First-principles data

Crystal; Symmetry; System; Method; Result; observed
CaErGa; Pnma; -; r2SCAN, at 300 K with vibrations; equilibrium volume at 300 K (r2SCAN + phonons) 27.23 Å3/atom; -
LaCuAl3; I4mm; -; r2SCAN; calculated band-gap energy 0.0 eV; -
Ge3Se2Br2; Cm; -; the Wannier-Mott model (on r2SCAN's masses and permittivity); "effective Bohr radius of the Mott-Wannier exciton 33.6 angstrom; Wannier-Mott exciton binding energy 0.020 eV"; -
LuGaTe2; Fd-3m; -; PBEsol, Reuss's bound at 300 K; Reuss-averaged bulk modulus at 300 K (PBEsol) 37.6 GPa; -
beta-PbO; Pbcm; -; PBEsol; enthalpy of formation -1.1 eV/atom; formation enthalpy = -218.1 kJ/mol (massicot, 298.15 K)
BaZn; Pm-3m; compare: mixture; BEEF-vdW; "BEEF-vdW formation energy -0.262 eV/atom; BEEF-vdW ensemble spread in E_form 0.126 eV/atom; spread in the energy relative to the mixture of competing phases 37 meV/atom; fraction of the ensemble in which it is lower in energy than the mixture of competing phases 87 %"; -
CsTa3Te3; P21/m; -; r2SCAN+rVV10; "spin polarization of the current (negative for minority spin) 0.0 %; r.m.s. velocity on the Fermi surface 3.19 10⁵ m/s; minimum plasma frequency over all directions 0.78 eV; resistivity–mean free path product 42.1 10⁻¹⁶ Ω m²; ρ × λ (best axis) 17.4 10⁻¹⁶ Ω m²; ρλ along the worst axis 155.2 10⁻¹⁶ Ω m²"; -
Ruddlesden–Popper NaNdTiO4; P4/nmm; -; r2SCAN; cell volume per atom 13 Å3/atom; -
defect pyrochlore TlNbO3; -; -; r2SCAN; "density 7.55 g/cm³; formation energy with respect to competing phases 6 meV/atom; cohesive energy (E_coh) 5.73 eV/atom"; -
Sr3Pb4Te7; R3; -; r2SCAN+rVV10; "density 6.62 g/cm³; formation energy with respect to competing phases 18 meV/atom; cohesive energy (E_coh) 3.69 eV/atom"; -
HfNbMo4; P4/mmm; -; phonons alone in PBEsol, at 300 K; electron mean free path λ (300 K) 16.1 nm; -
LiMoTc2; Fm-3m; -; r2SCAN; enthalpy of formation 0.2 eV/atom; -
Ca8Si19O40F12; P1; -; r2SCAN; "density 2.65 g/cm³; formation energy with respect to competing phases 52 meV/atom; cohesive energy (E_coh) 6.19 eV/atom"; -
Rb2KBiF6; C2/m; -; HSE06; enthalpy of formation -2.7 eV/atom; -
Li4Sr3Ge2Sb2; Immm; -; r2SCAN+rVV10; "site magnetic moment (max.) 0.11 μB; magnetic polarization J 0.00 T; energy of the lowest non-ferromagnetic order relative to the ferromagnetic state -26 meV per magnetic atom"; -
Mg7Mo5Rh8; P4/mmm; -; r2SCAN; "average interband ε_2 from 800 to 2500 nm 51.6; ⟨σ_abs⟩/V over the 700–1350 nm band for a small sphere in H₂O 3.8 μm² per μm³; ⟨σ_abs⟩/V over the 400–700 nm band for a small sphere in H₂O 15.1 μm² per μm³"; -
θ-TaN; P-6m2; -; r2SCAN; "width of the hyperbolic energy window 0.00 eV; lightness L* 70; −ε_1/ε_2 at 633 nm 0.00; reflectance at 633 nm 41 %; visible light transmittance of a film 10 nm thick 32 %"; -
NaBC; P63/mmc; -; r2SCAN; "direction-averaged phonon thermal conductivity of the isotopically pure crystal at 300 K from the Boltzmann transport equation with r2SCAN 95.63 W m-1 K-1; Γ_4ph/Γ_total of heat-carrying phonons at 300 K (r2SCAN, BTE) 10 %; r2SCAN lattice thermal conductivity for 50 nm grains normalized to the bulk value at 300 K 49 %"; -
RaBe2O3; P-62m; -; r2SCAN; magnetic moment per atom 0.0 μB/atom; -
RbNbO3; P-1; -; r2SCAN; "density 4.30 g/cm³; formation energy with respect to competing phases -59 meV/atom; cohesive energy (E_coh) 5.87 eV/atom"; -
PrMg2P2; P-3m1; -; r2SCAN; enthalpy of formation -1.1 eV/atom; -
BaRh2Al9; P6/mmm; -; r2SCAN; calculated band-gap energy 0.0 eV; -
Os2Al2Si; I4/mmm; -; r2SCAN; cell volume per atom 13 Å3/atom; -
CaTlP; P4/nmm; -; r2SCAN+rVV10, from the optical spectrum; ω_p,intra 3.03 eV; -
Pb(SCN)2; P-4m2; -; HSE06, on the structure from r2SCAN; optical dielectric constant ε_∞ calculated with HSE06 4.46; -
CaYC; R3m; -; r2SCAN+rVV10; magnetic moment per atom 0.0 μB/atom; -
Ca2AsI; R-3m; -; rev-vdW-DF2; cell volume per atom 30 Å3/atom; volume = 31.10 Å³/atom (diffraction)
Hf2Zr3Ir3N; P63/mcm; -; PBEsol, Reuss's bound at 300 K; Reuss-averaged bulk modulus at 300 K (PBEsol) 194.5 GPa; -
SiCH2Br2; Ima2; -; r2SCAN+rVV10; cell volume per atom 19 Å3/atom; -
K2SnF6; P31c; -; r2SCAN; "max. k_t² 10.9 %; piezoelectric coefficient e_33 along the direction of its maximum 0.47 C/m²; largest thin-film transverse piezoelectric coefficient e31,f 0.28 C/m²; (e31,f²/ε)_max 1.1 GPa; hydrostatic charge constant (d_h) 30.3 pC/N; minimum principal strain per unit electric field along the polar axis 7.8 pC/N"; -
BaCdO2; Cmcm; -; r2SCAN; "density 5.78 g/cm³; formation energy with respect to competing phases 144 meV/atom; cohesive energy (E_coh) 4.11 eV/atom"; -
TiO(SeO3); P21/c; -; r2SCAN+rVV10; enthalpy of formation -2.0 eV/atom; -